SmZnAsO (space group No. 129); hybrid DFT (HSE06) (remark: 4f moments left out); net magnetization 0.00 μB per atom
magnesium tin nitride (space group No. 141); r2SCAN+rVV10; G 138 GPa; tensile modulus 329 GPa
AlAs (space group Pbam); DFT (r2SCAN); bulk modulus 70 GPa; vs experiment: AlAs (F-43m): bulk modulus 74 GPa (X-ray diffraction in a diamond anvil cell)
La3AgSb2Te2 (space group No. 9); r2SCAN+rVV10; bulk modulus 60 GPa
Li2Sn3O7 (space group No. 2); r2SCAN+rVV10; E_f -1.90 eV atom⁻¹
TlBi7V8O32 (space group No. 1), spin polarisation off; DFT (r2SCAN); atomic volume 13.2 A^3/atom
ilmenite-type manganese metagermanate; r2SCAN+U+rVV10; atomic volume 10.4 A^3/atom; vs experiment: MnGeO3 (Pbca): volume 12.07 Å³/atom (diffraction)
MnRh2B (space group Pnma); DFT (r2SCAN); atomic volume 12.1 A^3/atom
thorium oxytelluride (space group No. 129); DFT (r2SCAN); surface area fraction of the dominant form on the equilibrium crystal shape 88 %; flatness of the equilibrium crystal shape 14.33; elongation of the equilibrium crystal habit 1
Nd3AsSe3 (space group No. 198); hybrid DFT (HSE06) (remark: 4f levels left out); calculated direct band gap 1.48 eV; calculated energy gap including spin-orbit interaction 1.45 eV
Ag4Cd2Al3(102) surface (space group No. 38); DFT (r2SCAN); surface energy γ 0.66 J m⁻²
BaFe2Co (space group Cmcm); DFT (r2SCAN) (remark: the magnetic order is undecided); largest local moment 2.82 μ_B; saturation magnetisation μ_0M_s 0.89 T; absolute DOS spin polarization at EF 43 %; E(lowest non-FM order) − E(FM) 2 meV per magnetic atom
Ca2PaB6C6 (space group No. 55); DFT (PBEsol); calculated E_gap 0.00 eV
Ir3B(20-21) surface (space group No. 194); DFT (r2SCAN); surface energy γ 2.25 J m⁻²
ScHf7TiN11 (space group No. 8); DFT (PBEsol); bulk modulus 239 GPa
Sn2Ta2O7 (space group Fd-3m); r2SCAN+rVV10; net magnetization 0.00 μB per atom
Li2Sc2W3TeO16 (space group No. 3), neutral Vac_O defect; DFT (r2SCAN); change in net magnetic moment per vacancy 0.00 μ_B
GdMg11GaSi11O36 (space group No. 6); DFT (r2SCAN); D_calc 4.53 g/cc; cohesive energy per atom 5.79 eV atom⁻¹
CaSnF6 (space group No. 225); DFT (r2SCAN); G 25 GPa; tensile modulus 65 GPa
nickel germanide (space group No. 198); DFT (r2SCAN); net magnetization 0.00 μB per atom
La6Sc4Ga3Al2BO24 (space group I-42d); hybrid DFT (HSE06); E_f -3.23 eV atom⁻¹
HfMoSi (space group Pnma); DFT (r2SCAN); D_calc 10.18 g/cc; energy above the lowest-energy combination of other phases -63 meV/atom; cohesive energy per atom 6.29 eV atom⁻¹; Fermi-level density of states 0.38 per eV per atom
Na7Be8MnSiO4(AsO4)7 (space group No. 82); DFT (r2SCAN) (remark: the magnetic order is undecided); largest local moment 4.20 μ_B; saturation magnetisation μ_0M_s 0.09 T; E(lowest non-FM order) − E(FM) 0.0 meV per magnetic atom
CoNi2OsIr2Pt4 (space group No. 123); DFT (r2SCAN) (remark: the magnetic order is undecided); E(lowest non-FM order) − E(FM) -1 meV per magnetic atom